First-principles data

Ca$_{6}$Zn$_{23}$ [Fm-3m, #225]
functional: r2SCAN+rVV10
bulk modulus: 66 GPa

NbAl31Bi16Sb16 [C2]
functional: r2SCAN+rVV10
bulk modulus: 52 GPa

Cu$_{3}$InO$_{6}$ [R-3, #148]
functional: r2SCAN meta-GGA
bulk modulus: 169 GPa

Hf$_{2}$TlC MAX phase
functional: r2SCAN meta-GGA
bulk modulus: 138 GPa

Sc$_{3}$Sb$_{2}$Se [Immm, #71]
functional: r2SCAN+rVV10
bulk modulus: 77 GPa

Cu$_{3}$POSe$_{3}$ [Cm, #8]
functional: r2SCAN meta-GGA
bulk modulus: 52 GPa

Lu$_{3}$Th [P6$_{3}$/mmc, #194]
functional: r2SCAN meta-GGA
bulk modulus: 48 GPa

Zr$_{6}$AlO [R-3, #148]
functional: r2SCAN meta-GGA
bulk modulus: 114 GPa

Li$_{13}$Ni$_{9}$O$_{22}$ [P-1, #2]
functional: r2SCAN meta-GGA
bulk modulus: 134 GPa

inverse spinel magnesium orthotitanate [Imma, #74]
functional: r2SCAN meta-GGA
bulk modulus: 160 GPa
expt.: Mg2TiO4 (cubic inverse spinel, Fd-3m): bulk modulus = 152 GPa (ultrasonic measurements)

LiBaN [Pnma, #62]
functional: r2SCAN meta-GGA
bulk modulus: 44 GPa

Ca122 (CaFe$_{2}$As$_{2}$) [I4/mmm, #139]
functional: r2SCAN meta-GGA
bulk modulus: 62 GPa